DFT results

formula & space group & system & expt. & method & remark & result \\
\hline
ThPd & Pnma, no. 62 & (001) slab, 8.7-Å-thick slab & - & PBEsol & doubtful & density of states within about 0.2 eV of the Fermi level 1.114 states/eV per atom \\
CrSi2-type TaGe$_{2}$ & - & (0001) slab, 6.7-Å-thick slab & - & BLYP & - & density of states within about 0.2 eV of the Fermi level 0.950 states/eV per atom \\
MoGeSi & I4mm, no. 107 & (110) slab, 4.6-Å-thick slab & - & PBE & - & density of states within about 0.2 eV of the Fermi level 0.728 states/eV per atom \\
Zr$_{3}$Ga$_{2}$ & P4/mbm, no. 127 & - & - & PBEsol & - & density of states within about 0.2 eV of the Fermi level 1.078 states/eV per atom \\
Co$_{2}$PtNi$_{2}$ & R3m, no. 160 & (11-20) slab, 7.7-Å-thick slab & - & PBEsol & - & density of states within about 0.2 eV of the Fermi level 1.335 states/eV per atom; spin polarisation near the Fermi level -70.92 %; largest spin moment on one atom 1.953 μB \\
SrZnAlSi$_{2}$ & P3m1, no. 156 & (11-20) slab, 6.2-Å-thick slab & - & PBE+D4 & - & density of states within about 0.2 eV of the Fermi level 0.289 states/eV per atom \\
Mo & - & - & - & LDA & - & density of states within about 0.2 eV of the Fermi level 0.587 states/eV per atom; mean Fermi velocity 8.346 10⁵ m/s \\
zinc-blende Sn$_{0.5}$Ge$_{0.5}$ & - & - & - & PW91 & doubtful & density of states within about 0.2 eV of the Fermi level 0.060 states/eV per atom \\
HfTa$_{2}$C$_{3}$ & Immm, no. 71 & - & - & PBEsol & - & density of states within about 0.2 eV of the Fermi level 0.276 states/eV per atom \\
Ti$_{2}$VMoN$_{2}$ & Imm2, no. 44 & (100) slab, 6.0-Å-thick slab & - & r2SCAN & - & density of states within about 0.2 eV of the Fermi level 0.940 states/eV per atom \\
Fe2Co5 & C2/m & (100) surface, 4.1 Å film & - & PBE & - & density of states within about 0.2 eV of the Fermi level 0.931 states/eV per atom; spin polarisation near the Fermi level -64.94 %; largest spin moment on one atom 2.819 μB \\
In & Im-3m, no. 229 & (001) slab, 17.1-Å-thick slab & - & PBE & - & density of states within about 0.2 eV of the Fermi level 0.491 states/eV per atom \\
C54 TiSi$_{2}$ & - & (100) slab, 3.6-Å-thick slab & - & PBE & - & density of states within about 0.2 eV of the Fermi level 0.712 states/eV per atom \\
pyrite-type NiS$_{2}$ & - & (001) slab, 5.5-Å-thick slab & - & r2SCAN & doubtful & density of states within about 0.2 eV of the Fermi level 0.379 states/eV per atom \\
FeMoSi2 & - & (001) film, about 9 Å thick (on the ordered crystal's own axes), with Cr for the outermost Mo & - & PBE & - & density of states within about 0.2 eV of the Fermi level 0.724 states/eV per atom; spin polarisation near the Fermi level -18.76 %; largest spin moment on one atom 2.876 μB \\
fluorite-type CoSi$_{2}$ & Fm-3m, no. 225 & (110) slab, 7.5-Å-thick slab & - & PBEsol & - & density of states within about 0.2 eV of the Fermi level 0.625 states/eV per atom \\
WGeSi & I4mm, no. 107 & - & - & PBE & - & density of states within about 0.2 eV of the Fermi level 0.175 states/eV per atom; mean Fermi velocity 4.776 10⁵ m/s \\
Ti$_{3}$Cr$_{3}$S & Cm, no. 8 & (010) slab, 3.8-Å-thick slab & - & PBE & doubtful & density of states within about 0.2 eV of the Fermi level 1.569 states/eV per atom \\
Mo2NiB2 & Immm & (010) surface, 6.7 Å film & - & r2SCAN & - & density of states within about 0.2 eV of the Fermi level 0.410 states/eV per atom \\
SbVSe$_{4}$ & Imma, no. 74 & (110) slab, 10.3-Å-thick slab & - & PBE & doubtful & density of states within about 0.2 eV of the Fermi level 0.326 states/eV per atom \\
Ag$_{2}$GaSn & P-6m2, no. 187 & (11-20) slab, 4.8-Å-thick slab & - & r2SCAN & - & density of states within about 0.2 eV of the Fermi level 0.415 states/eV per atom \\
NbW & Cmmm & - & - & PBE & - & density of states within about 0.2 eV of the Fermi level 0.610 states/eV per atom; mean Fermi velocity 7.654 10⁵ m/s \\
ordered W$_{0.5}$Mo$_{0.5}$ & Imma, no. 74 & (001) slab, 9.0-Å-thick slab & - & PBEsol & doubtful & density of states within about 0.2 eV of the Fermi level 0.859 states/eV per atom \\
O1-CoO$_{2}$ & P-3m1, no. 164 & 2D sheet, 3-layer & - & optB88-vdW & - & density of states within about 0.2 eV of the Fermi level 0.837 states/eV per atom; spin polarisation near the Fermi level -62.50 %; largest spin moment on one atom 0.695 μB \\
Nb$_{3}$Mo$_{4}$ & C2/m, no. 12 & (110) slab, 13.1-Å-thick slab & - & PBE & - & density of states within about 0.2 eV of the Fermi level 0.730 states/eV per atom \\
RuCoAl$_{2}$ & P4/mmm, no. 123 & (110) slab, 4.1-Å-thick slab & - & PBEsol & - & density of states within about 0.2 eV of the Fermi level 1.445 states/eV per atom \\
MnFeGaAs & P21 & (001) surface, 14.0 Å film & - & LDA & - & density of states within about 0.2 eV of the Fermi level 0.884 states/eV per atom; spin polarisation near the Fermi level -25.57 %; largest spin moment on one atom 2.541 μB \\
FeAl & Pm-3m & - & ordered moment 0 μB (for Fe) & LDA & - & density of states within about 0.2 eV of the Fermi level 1.122 states/eV per atom; mean Fermi velocity 2.980 10⁵ m/s; spin polarisation near the Fermi level -77.38 %; largest spin moment on one atom 0.809 μB \\
TiTaSiGe & Pmmn & (100) surface, 7.2 Å film & - & r2SCAN & - & density of states within about 0.2 eV of the Fermi level 0.460 states/eV per atom \\
L10 AuCu & P4/mmm & (110) surface, 6.1 Å film & - & PBE & - & density of states within about 0.2 eV of the Fermi level 0.317 states/eV per atom \\
anti-rutile Ti$_{2}$N & - & (100) slab, 5.0-Å-thick slab & - & PBE & - & density of states within about 0.2 eV of the Fermi level 1.529 states/eV per atom \\
AuCu$_{3}$Sn$_{4}$ & P-3m1, no. 164 & (10-10) slab, 7.2-Å-thick slab & - & PBE & - & density of states within about 0.2 eV of the Fermi level 0.518 states/eV per atom \\